{"formula": "Cu4MnPd3", "sg": "Immm, No. 71", "xc": "r2SCAN meta-GGA", "volume [Å³ per atom]": 13.2}
{"formula": "Ga2Se2SrTe2", "sg": "Cccm, No. 66", "xc": "r2SCAN+rVV10", "volume [Å³ per atom]": 29.9}
{"formula": "Mg3Si2", "sg": "P4/mbm, No. 127", "xc": "revTPSS", "volume [Å³ per atom]": 19.0}
{"formula": "hexagonal perovskite Ba8CoNb6O24", "xc": "r2SCAN meta-GGA", "volume [Å³ per atom]": 14.1}
{"formula": "Ni2Y5", "sg": "C2/c, No. 15", "xc": "DFT (PBEsol)", "volume [Å³ per atom]": 24.4}
{"formula": "Al3Rh2Sr", "sg": "P6/mmm, No. 191", "xc": "r2SCAN meta-GGA", "volume [Å³ per atom]": 18.3}
{"formula": "Mn3ZnC", "sg": "Pm-3m", "xc": "r2SCAN meta-GGA", "volume [Å³ per atom]": 12.6}
{"formula": "MnP-type PdGe", "sg": "Pnma", "xc": "revTPSS", "volume [Å³ per atom]": 15.8, "experimental value": "volume 15.75 Å³/atom (diffraction)"}
{"formula": "Na16NbRb8Sb7Se32", "sg": "I-42m, No. 121", "xc": "HSEsol", "volume [Å³ per atom]": 31.3}
{"formula": "ordered MoSe0.5S1.5", "sg": "P63/mmc, No. 194", "xc": "r2SCAN+rVV10", "volume [Å³ per atom]": 18.7}
{"formula": "As2CaCo2", "sg": "I4/mmm, No. 139", "xc": "r2SCAN meta-GGA", "volume [Å³ per atom]": 16.2}
{"formula": "Cu2MoO4", "sg": "I41/amd, No. 141", "xc": "HSE06 hybrid DFT", "volume [Å³ per atom]": 17.4}
{"formula": "Na2S2Zn", "sg": "Ibam, No. 72", "xc": "r2SCAN meta-GGA", "volume [Å³ per atom]": 20.7}
{"formula": "Tl2Sn2S5", "sg": "C2/c", "xc": "r2SCAN+rVV10", "volume [Å³ per atom]": 26.0, "experimental value": "volume 25.97 Å³/atom (diffraction)"}
{"formula": "Li6O7V2", "sg": "C2/c, No. 15", "xc": "r2SCAN+rVV10", "volume [Å³ per atom]": 8.6}
{"formula": "stannite-type CuInSe4Zn2", "xc": "HSE06 hybrid DFT", "volume [Å³ per atom]": 24.0}